{"formula": "Ta4Ti2NbVB8", "sg": "C2/m", "xc": "PET-OMat-S (machine-learned potential)", "volume [Å³/atom]": 11.7}
{"formula": "rhombohedral Ag3TeS3Cl", "sg": "R3m", "xc": "DFT-PBE", "volume [Å³/atom]": 25.8}
{"formula": "orthorhombic ZnCl2 (zinc chloride)", "sg": "Pna21", "observed": "ZnCl2 (P21/c): volume 25.10 Å³/atom (diffraction)", "xc": "PET-MAD-S 1.6 (machine-learned potential)", "volume [Å³/atom]": 25.8}
{"formula": "tetragonal zircon bismuth vanadate", "sg": "I41/amd", "observed": "volume 14.63 Å³/atom (diffraction)", "xc": "PET-OMat-S (machine-learned potential)", "volume [Å³/atom]": 14.9}